Benchmark for C4H4N2 (Pna21)

### Volume
| source | value | notes |
|---|---|---|
| r²SCAN+rVV10 | 9.52 Å³/atom | calculated |
| expt. | 10.44 Å³/atom | 230 K, diffraction |
| expt. | 10.44 Å³/atom | 222 K, diffraction |